Calculations on SrMg$_{4}$O$_{5}$ (C2/m, no. 12) (+3% (001) biaxial strain) with DFT (r2SCAN) yield a directionally averaged hole effective mass (harmonic mean) of 0.942 mₑ, an elastic strain energy of 12.95 meV atom⁻¹ and an average in-plane stress (tensile positive) of 5.878 GPa.
With r2SCAN+rVV10, we obtain for SnSe (P21/m) a mean atomic volume of 27 Å^3/atom. In experiments on SnSe (Fm-3m), the volume is 27.27 Å³/atom (diffraction).
With GFN1-xTB (tight binding), we obtain for W$_{2}$SSe$_{3}$ (Cm, no. 8) a mean atomic volume of 18 Å^3/atom.
With DFT-LDA, we obtain for MnPt$_{4}$Fe$_{5}$ (P4/m, no. 83) a density of electronic states g(E) within roughly 0.2 eV on either side of the Fermi level of 1.035 states/eV per atom, a spin polarization near the Fermi level of -18.77 % and a maximum site-projected spin moment of 2.983 μB.
Calculations on AgCN (R3m) (-1% biaxial strain in the (11-20) plane) with mTASK yield an average electron effective mass of 0.68 mₑ.
With DFT (PBEsol), we obtain for CsCl-type InTe (at 3 GPa) a mean atomic volume of 26 Å^3/atom. As measured, InTe (Fm-3m) at ambient pressure has a volume of 29.22 Å³/atom (diffraction).
Calculations on rock-salt KCl (Fm$\bar{3}$m, no. 225) with DFT (PBEsol) yield a G$_{H}$ of 9.98 GPa, a Young's modulus E in the Hill approximation of 25.40 GPa, a c$_{11}$ of 43.60 GPa, a c$_{12}$ of 6.12 GPa and a c$_{44}$ of 6.36 GPa. In the lab, it shows a shear modulus of 10.5 GPa (treated as isotropic solid), a Young's modulus of 25 GPa (cubic, polycrystal, 293 K), a C11 of 40.69 GPa (NaCl type, single crystal, 298 K, adiabatic), a C12 of 7.11 GPa (NaCl type, single crystal, 298 K, adiabatic) and a C44 of 6.25 GPa (single crystal, 293 K, ultrasonic).
With r2SCAN+SOC, we obtain for Rb$_{3}$K$_{2}$AgSb$_{2}$ (R$\bar{3}$m, no. 166) an average electron effective mass of 0.20 mₑ.